| Crystal | Symmetry | Case | Functional | Result | observed |
|---|---|---|---|---|---|
| Ge6Se5Te | C2/m | -3% uniaxial strain along [100] | r2SCAN | lattice constant a 12.90 Å; lattice constant b 4.074 Å; lattice constant c 11.54 Å; density 5.719 g/cm³; mean distance to the nearest neighbour 2.654 Å; shortest distance from Se to its first shell of neighbours 2.561 Å | - |
| Mg2Hg2ZnTe5 | R3m | - | HSE06 | lattice constant a 4.557 Å; lattice constant c 55.76 Å; density 5.728 g/cm³; mean distance to the nearest neighbour 2.770 Å | - |
| AgIn$_3$Sb$_2$Te$_2$ | P-4m2, no. 115 | - | PBEsol | lattice constant a 4.584 Å; lattice constant c 12.90 Å; density 5.828 g/cm³; mean distance to the nearest neighbour 2.787 Å | - |
| Ge$_4$Sn$_4$S$_2$Te$_5$Se | P2/m, no. 10 | under biaxial strain of -1.5% in the (001) plane | r2SCAN | lattice constant a 7.193 Å; lattice constant b 4.163 Å; lattice constant c 14.27 Å; density 6.095 g/cm³; mean distance to the nearest neighbour 2.911 Å; shortest distance from S to its first shell of neighbours 2.763 Å | - |
| Ir$_4$Zn$_3$Si | I4/mmm, no. 139 | - | r2SCAN | lattice constant a 4.205 Å; lattice constant c 12.01 Å; density 15.54 g/cm³; mean distance to the nearest neighbour 2.561 Å | - |
| GaB$_2$NAs$_2$ | P3m1, no. 156 | - | r2SCAN | lattice constant a 3.326 Å; lattice constant c 8.198 Å; density 5.395 g/cm³; mean distance to the nearest neighbour 1.885 Å | - |
| UCo$_2$Ge$_2$ | I4/mmm, no. 139 | under biaxial strain of +1.6% in the (001) plane | PBEsol | lattice constant a 4.029 Å; lattice constant c 9.435 Å; density 10.87 g/cm³; mean distance to the nearest neighbour 2.470 Å; shortest distance from Ge to its first shell of neighbours 2.312 Å; longest distance from Ge to its first shell of neighbours 2.449 Å | unstrained UCo2Ge2 (LT, ThCr2Si2 type, I4/mmm): a = 4.01, c = 9.878 Å |
| copper thiochromite (CuCr$_2$S$_4$) | I4$_1$/amd, no. 141 | - | PBEsol | lattice constant a 6.851 Å; lattice constant c 9.670 Å; density 4.328 g/cm³; mean distance to the nearest neighbour 2.259 Å; shortest distance from S to its first shell of neighbours 2.223 Å; longest distance from S to its first shell of neighbours 2.350 Å | - |
| zirconium dodecaboride (ZrB$_{12}$) | Fm-3m, no. 225 | - | r2SCAN | lattice constant a 7.392 Å; density 3.634 g/cm³; mean distance to the nearest neighbour 1.762 Å | a = 7.423 Å (cubic), density = 3.63 g/cm³ (cubic) |
| strontium digallide (SrGa$_2$) | P6/mmm, no. 191 | - | PBEsol | lattice constant a 4.290 Å; lattice constant c 4.705 Å; density 5.029 g/cm³; mean distance to the nearest neighbour 2.790 Å | a = 4.344, c = 4.732 Å (AlB2 type) |
| CrCo2Ge | P4/mmm | at 4 GPa | PBEsol | lattice constant a 3.896 Å; lattice constant c 2.949 Å; density 8.998 g/cm³; mean distance to the nearest neighbour 2.443 Å; shortest distance from Ge to its first shell of neighbours 2.443 Å; longest distance from Ge to its first shell of neighbours 2.949 Å | - |
| SrTeF$_6$ | C2/m, no. 12 | - | PBEsol | lattice constant a 10.97 Å; lattice constant b 6.364 Å; lattice constant c 6.333 Å; density 3.027 g/cm³; mean distance to the nearest neighbour 2.138 Å; β of the conventional cell 125.2 ° | - |
| NiMoF6 | R-3 | +1.2% uniaxial strain along [0001] | HSE06 | lattice constant a 5.179 Å; lattice constant c 14.06 Å; density 4.096 g/cm³; mean distance to the nearest neighbour 1.959 Å; shortest distance from Mo to its first shell of neighbours 1.952 Å; longest distance from Mo to its first shell of neighbours 1.952 Å | - |
| Ti$_2$SiGe$_3$ | C2, no. 5 | - | r2SCAN | lattice constant a 4.973 Å; lattice constant b 8.534 Å; lattice constant c 5.003 Å; density 6.154 g/cm³; mean distance to the nearest neighbour 2.597 Å; β of the conventional cell 119.7 ° | - |
| MoPt | Pmma | +0.5% uniaxial strain along [100] | r2SCAN | lattice constant a 4.498 Å; lattice constant b 2.727 Å; lattice constant c 4.947 Å; density 15.93 g/cm³; mean distance to the nearest neighbour 2.727 Å; shortest distance from Pt to its first shell of neighbours 2.727 Å | MoPt (Pmma): a = 4.475, b = 2.729, c = 4.914 Å (on the paper's own axes); unstrained MoPt (phase not stated): density = 15.7 g/cm³ (approximate) |
| WRu2Pt | Amm2 | -3% biaxial strain in the (001) plane | r2SCAN | lattice constant a 3.727 Å; lattice constant b 7.553 Å; lattice constant c 8.045 Å; density 17.04 g/cm³; mean distance to the nearest neighbour 2.613 Å; shortest distance from W to its first shell of neighbours 2.573 Å | - |